First-principles data

[r²SCAN] massicot (PbO): average volume per atom = 20.5 Å3/atom [lab value: volume = 19.08 Å³/atom (diffraction)]